Computed values

HgCu$_7$ (Fm-3m, no. 225); GFN1-xTB (tight binding); cell volume per atom 14.4 A^3/atom
W3Ag2Ni (P4/mmm); r2SCAN+rVV10; cell volume per atom 15.0 A^3/atom
YLiO$_2$ (P6$_3$/mmc, no. 194); HSE06 hybrid DFT; cell volume per atom 14.9 A^3/atom; vs lab value: YLiO2 (P21/c): volume = 12.87 Å³/atom (diffraction)
Hf$_3$SnO$_8$ (R-3m, no. 166), 15 GPa; r2SCAN meta-GGA; cell volume per atom 10.2 A^3/atom
C$_{10}$H$_8$I$_2$F$_2$N$_2$Pt (P-1, no. 2), 0.5 GPa; r2SCAN+D3(BJ); cell volume per atom 12.8 A^3/atom
In$_6$S$_7$ (hexaindium heptasulfide) (P2$_1$/m, no. 11), uniaxial [010] strain of +0.8%; PET-MAD-S 1.6 (machine-learned potential); cell volume per atom 23.4 A^3/atom; vs lab value: unstrained In6S7 (P21/m): volume = 22.86 Å³/atom (diffraction)
Sc$_3$AlO (Pm-3m, no. 221), biaxially strained by -1.5% in the (111) plane; MACE-MPA-0 (machine-learned potential); cell volume per atom 16.6 A^3/atom
Ti$_6$PtIn (Pm-3, no. 200), 1.5 GPa; AM05; cell volume per atom 16.1 A^3/atom